Computed values

crystal  space group  system  method  remark  result  expt.
Cd3AsI3  Pm  Al substituting for Cd (site 3 of 3), 1 in 12  DFT-HSE06  -  calculated widest gap near the Fermi level 1.808 eV; calculated gap between filled and empty levels 0.000 eV  -
Cd1 Pb2 Te3  Immm, No. 71  point defect Vac_Pb^0, calculated in a cell of 30 atoms  DFT-HSE06  -  calculated widest gap near the Fermi level 0.566 eV; calculated gap between filled and empty levels 0.000 eV  -
cubic double perovskite strontium aluminum niobate  -  point defect Ta_Nb, 1-in-4 replacement  DD-RSH-CAM  -  calculated widest gap near the Fermi level 5.960 eV; calculated gap between filled and empty levels 5.960 eV  -
cubic calcium metasilicate perovskite  -  point defect Sb_Ca, 1-in-8 replacement  r2SCAN+D3(BJ)  doubtful: the cell's symmetry or starting geometry may have kept it from a lower structure  calculated widest gap near the Fermi level 4.570 eV; calculated gap between filled and empty levels 0.000 eV  -
strontium hafnate  Cmcm, No. 63  point defect Ce_Sr (4-fold site), 1-in-8 replacement  DFT-HSE06  doubtful  calculated widest gap near the Fermi level 3.784 eV; net spin moment of the cell 1.25 μB; largest spin moment on one atom 1.023 μB  undoped SrHfO3 (cubic perovskite, Pm-3m): band gap 6.1 eV
Mg3Cd2ZnTe6  P-4m2  As substituting for Te (site 2 of 3), 1 in 24  DFT-PBEsol  doubtful  calculated widest gap near the Fermi level 1.297 eV  -
Mg1 S5 Se1 Zn5  P3m1, No. 156  -  DFT-HSE06  -  calculated widest gap near the Fermi level 2.707 eV; calculated gap between filled and empty levels 2.707 eV  -
Ca5 Ge3 O11  P-1, No. 2  -  DFT-HSE06  -  calculated widest gap near the Fermi level 5.193 eV; calculated gap between filled and empty levels 5.193 eV  -
Mg1 O10 P2 V2  C2/m, No. 12  point defect Cr_V, 1-in-6 replacement  r2SCAN+rVV10  -  calculated widest gap near the Fermi level 1.004 eV; calculated gap between filled and empty levels 0.438 eV  -
Ag1 Na1 Se4 Y2  P2/m, No. 10  point defect Vac_Ag^0, calculated in a cell of 32 atoms  DFT-PBEsol  -  calculated widest gap near the Fermi level 1.530 eV; calculated gap between filled and empty levels 0.000 eV  -
F6 Li1 Sc1 Tl2  Fm-3m, No. 225  point defect Cl_F, 1-in-18 replacement  DD-r2SCANH  -  calculated widest gap near the Fermi level 6.578 eV; calculated gap between filled and empty levels 6.578 eV  -
copper metasilicate  Pmma, No. 51  point defect Li_Cu, 1-in-8 replacement  r2SCANh  not the ground state; doubtful  calculated widest gap near the Fermi level 1.778 eV  undoped CuSiO3 (dehydrated dioptase, R-3): band gap 3.52 eV (powder, 300 K, UV-VIS reflectance)
InGa2PAs2  Cm  neutral P vacancy, 36-atom cell  DFT-HSE06  -  calculated widest gap near the Fermi level 0.561 eV; calculated gap between filled and empty levels 0.000 eV  -
Cl1 Hg2 O1  P-1, No. 2  point defect F_O, 1-in-8 replacement  DFT-HSE06  -  calculated widest gap near the Fermi level 2.396 eV; calculated gap between filled and empty levels 0.000 eV  -
monoclinic Sr2CaWO6  -  point defect Y_Sr, 1-in-8 replacement  WC  -  calculated widest gap near the Fermi level 3.196 eV; calculated gap between filled and empty levels 0.000 eV  undoped Sr2CaWO6 (P21/c): band gap 3.6 eV (powder, diffuse reflectance)
Al2 As1 P1  R3m, No. 160  point defect Al_P^0 (site 2 of 4), calculated in a cell of 48 atoms  PBE0  doubtful: the moment doesn't fit the electron count, so bands are partly filled on this k-mesh  calculated widest gap near the Fermi level 0.590 eV; calculated gap between filled and empty levels 0.000 eV; net spin moment of the cell 1 μB; largest spin moment on one atom 0.107 μB  -
Cd1 Hg2 Se1 Te2  Imm2, No. 44  point defect Te_i^0, calculated in a cell of 30 atoms  r2SCANh  -  calculated widest gap near the Fermi level 0.714 eV; calculated gap between filled and empty levels 0.714 eV  -
Ag1 Ga1 Se1 Te1  I212121, No. 24  -  DFT-r2SCAN  -  calculated widest gap near the Fermi level 0.792 eV; calculated gap between filled and empty levels 0.792 eV  -
Nb3 O6 Zr1  R-3, No. 148  point defect Ti_Nb, 1-in-12 replacement  HISS  -  calculated widest gap near the Fermi level 1.489 eV; calculated gap between filled and empty levels 1.489 eV; net spin moment of the cell 1 μB; largest spin moment on one atom 0.412 μB  -
indium phosphate  I41/amd, No. 141  point defect Ge_In, 1-in-6 replacement  r2SCAN+D3(BJ)-ATM  -  calculated widest gap near the Fermi level 0.895 eV; calculated gap between filled and empty levels 0.394 eV  undoped InPO4 (Cmcm): band gap 3.8 eV
silica  I-42d, No. 122  -  DD-r2SCANH  -  calculated widest gap near the Fermi level 10.81 eV; calculated gap between filled and empty levels 10.81 eV  SiO2 (quartz, P3121): band gap 9.3 eV (single crystal, 298 K, indirect)
Cl2 Mg1 O8  P21/c, No. 14  -  DFT-HSE06  -  calculated widest gap near the Fermi level 7.957 eV; calculated gap between filled and empty levels 7.957 eV  -
H1 Na3 Te1  P63/mmc, No. 194  point defect Sb_Te, 1-in-6 replacement  DFT-HSE06  -  calculated widest gap near the Fermi level 2.256 eV; calculated gap between filled and empty levels 0.278 eV; net spin moment of the cell 1 μB; largest spin moment on one atom 0.438 μB  -
Br2 Cl4 Cs2 Sn1  I4/mmm, No. 139  -  DFT-r2SCAN  doubtful  calculated widest gap near the Fermi level 2.640 eV  -
Ba2 Bi1 O6 Ta1  R-3, No. 148  point defect Lu_Ta, 1-in-4 replacement  HSE03  -  calculated widest gap near the Fermi level 2.571 eV; calculated gap between filled and empty levels 0.000 eV  Ba2 Bi1 O6 Ta1 (R-3): band gap 3.2 eV (film, 40 nm, optical absorption)
Ga3 In1 Se4  Pmm2, No. 25  point defect Vac_Se^0 (site 1 of 4), calculated in a cell of 32 atoms  HSEsol  -  calculated widest gap near the Fermi level 0.998 eV; calculated gap between filled and empty levels 0.998 eV  -
S2 Se4 Sn3  P-3m1, No. 164  -  DFT-HSE06  -  calculated widest gap near the Fermi level 1.248 eV; calculated gap between filled and empty levels 1.248 eV  -
SrTa4O11  P6322  Si substituting for O (site 3 of 3), 1 in 22  DFT-HSE06  -  calculated widest gap near the Fermi level 2.855 eV; calculated gap between filled and empty levels 1.286 eV  -
layered hexagonal MgMoN2  -  -  CAM-B3LYP  -  calculated widest gap near the Fermi level 3.933 eV; calculated gap between filled and empty levels 3.933 eV  -
K2 S4 Sr1 Zn2  C2/m, No. 12  point defect Sr_i^0, calculated in a cell of 27 atoms  DFT-HSE06  -  calculated widest gap near the Fermi level 1.902 eV; calculated gap between filled and empty levels 1.902 eV  -
Al4 Ga1 In3 N8  Cm, No. 8  point defect Vac_Al^0 (site 3 of 4), calculated in a cell of 32 atoms  r2SCAN+D4  -  calculated widest gap near the Fermi level 0.931 eV; calculated gap between filled and empty levels 0.000 eV  -
yttrium orthoaluminate  Pnma, No. 62  -  HSE12  -  calculated widest gap near the Fermi level 7.973 eV; calculated gap between filled and empty levels 7.973 eV  -